| compound | symmetry | system | measured | theory | result |
|---|---|---|---|---|---|
| Al3Cu | C2/m | Ge-on-Al substitution (next to 9 Al and 3 Cu), site fraction 1/27 | - | DFT-PBEsol | a 4.879 Å; length of lattice vector b 2.813 Å; c-axis length 8.803 Å; ⟨d⟩ from the doped site to its 12 NNs 2.779 Å; volume change per atom 0.218 % |
| PbSSeSn | R3m | - | - | DFT-PBE | a 4.258 Å; c-axis length 20.99 Å; mass density 6.605 g/cm³; mean nearest-neighbour distance 2.947 Å; smallest interatomic separation 2.934 Å |
| ordered Ge0.8Si0.2 | C2/m | - | - | DFT-PBE | a 6.987 Å; length of lattice vector b 4.036 Å; c-axis length 16.58 Å |
| indium disilicate (In2Si2O7) | C2/m | - | a = 6.626, b = 8.604, c = 4.707 Å (single crystal, 300 K, single-crystal X-ray diffraction, on the paper's own axes) | DFT-PBE | a 6.720 Å; length of lattice vector b 8.753 Å; c-axis length 4.765 Å |